{"compound": "NbWSi", "space_group": "Pnma", "method": "hybrid DFT (HSE06)", "cell volume per atom [Å^3/atom]": 15.4}
{"compound": "magnesium boron nitride", "space_group": "P4/mmm", "system": "uniaxial [001] strain of +2.4%", "method": "MS0", "cell volume per atom [Å^3/atom]": 10.8, "measured": "unstrained Mg3BN3 (P63/mmc): volume 12.46 Å³/atom (diffraction)"}
{"compound": "TaTiCo4Al4", "space_group": "Cmmm", "method": "HISS", "cell volume per atom [Å^3/atom]": 14.0}
{"compound": "PdAu3", "space_group": "I4/mmm", "method": "SCAN", "cell volume per atom [Å^3/atom]": 16.4}
{"compound": "InGa2Al3Sb6", "space_group": "P3m1", "system": "P = 4 GPa", "method": "HSEsol", "cell volume per atom [Å^3/atom]": 27.6}
{"compound": "Pt5IrSi3", "space_group": "Amm2", "method": "DFT (r2SCAN)", "cell volume per atom [Å^3/atom]": 14.6}
{"compound": "ScZr3", "space_group": "Pmm2", "method": "rMS-RPBEl", "cell volume per atom [Å^3/atom]": 23.7}
{"compound": "WNb2Rh3", "space_group": "P4/mmm", "method": "DFT-PBEsol", "cell volume per atom [Å^3/atom]": 15.0}